Task: estimate the LAK result for CaLa2FeO6 in R-3 (uniaxial strain ε = +1% along [0001]).
Answer: largest spin moment on one atom 1.898 μB

Q: What does PBE give for Na2TaBiO6 in P4/mmm (under uniaxial strain of +2% in the [100] direction, other dimensions fixed) (remark: doubtful)?
A: The density of states within about 0.2 eV of the Fermi level is 0.173 states/eV per atom.

Task: estimate the revPBE result for a freestanding sheet of TiVZrS6.
Answer: magnetic moment 0.1 μB/atom

Q: What does r²SCAN+rVV10 give for HgSe in P3_221?
A: The lowest optical phonon at the zone centre (negative if imaginary) is 30.45 cm⁻¹.

Q: What does SCAN give for layered perovskite Sr2MoO4 (with the lattice vectors of Sr2SnO4)?
A: The magnetic moment is 0.3 μB/atom.

Q: What does rev-vdW-DF2 give for ZrPtS2Se2 in P3m1?
A: The lowest optical phonon at the zone centre (negative if imaginary) is 32.01 cm⁻¹.

Q: What does LDA give for antifluorite K2O (uniaxial strain ε = -1.6% along [111])?
A: The lowest optical phonon at the zone centre (negative if imaginary) is 164.7 cm⁻¹.

Task: estimate the PET-OMat-S (machine-learned potential) result for ordered SnS0.5Te0.5 in P4/mmm.
Answer: volume 29 Å³/atom

Q: What does PET-OMAD-S (machine-learned potential) give for ordered Ta0.5Nb0.5P in Imm2?
A: The bulk modulus is 187 GPa.

Task: estimate the LDA result for Y4MgZnS8 in F-43m (+0.75% uniaxial strain along [111]).
Answer: computed smallest direct gap 0.959 eV

Task: estimate the PW91 result for V3InO6 in R3 (on the lattice of V3GaO6).
Answer: largest spin moment on one atom 1.309 μB

Q: What does PBEsol give for CdZnO2 in P-4m2 (-0.75% uniaxial strain along [100])?
A: The energy relative to the unstrained cell is 0.218 meV/atom and the uniaxial stress, positive in tension is -0.587 GPa.

Task: estimate the PBEsol result for anatase (TiO2) (+2% biaxial strain in (001), no Poisson relaxation).
Answer: mean distance to the nearest neighbour 1.969 Å, shortest distance from Ti to its first shell of neighbours 1.969 Å and longest distance from Ti to its first shell of neighbours 1.985 Å

Task: estimate the TPSS result for Sr2TiMnO6 in Fm-3m.
Answer: largest spin moment on one atom 2.536 μB

Task: estimate the PBEsol result for AgLiTa2O6 in R3.
Answer: computed band gap 2.3 eV

Task: estimate the MACE-MPA-0 (machine-learned potential) result for KRbCd2O3 in R-3m.
Answer: lowest optical phonon at the zone centre (negative if imaginary) -174.3 cm⁻¹

Q: What does PBE give for zinkosite (ZnSO4) ((100) biaxial strain, ε = -1%)?
A: The volume is 12 Å³/atom.
As measured, unstrained ZnSO4 (Pnma) has a volume of 11.48 Å³/atom (diffraction).

Task: estimate the PBEsol result for a freestanding sheet of MoCl3 (remark: not the ground state).
Answer: magnetic moment 0.2 μB/atom

Q: What does r2SCAN give for MoCTe in Cmc2_1 (remark: doubtful: it includes the strain energy of another functional's geometry)?
A: The formation energy is 0.5 eV/atom.

Q: What does r²SCAN+D3(BJ) give for ordered InTe0.5Se0.25S0.25 in P3m1?
A: The hole mass (harmonic mean over directions) is 0.169 m_e.

Q: What does PBE give for ZrVC2 in R-3m?
A: The volume is 11 Å³/atom.

Task: estimate the PET-MAD-S 1.6 (machine-learned potential) result for CoNiAs2 in P-3m1 (-0.8% uniaxial strain along [11-20]).
Answer: volume 14 Å³/atom

Task: estimate the PBE result for Ta4MnS8 in P6_3/mmc ((0001) biaxial strain, ε = -1.2%).
Answer: lattice constant a 6.603 Å, lattice constant c 12.54 Å, density 7.258 g/cm³, mean distance to the nearest neighbour 2.472 Å, shortest distance from S to its first shell of neighbours 2.452 Å and longest distance from S to its first shell of neighbours 2.488 Å

Task: estimate the PBEsol result for Au2AgSn in Amm2 (uniaxial strain ε = +4.5% along [001]).
Answer: density of states within about 0.2 eV of the Fermi level 0.283 states/eV per atom and uniaxial stress, positive in tension 1.100 GPa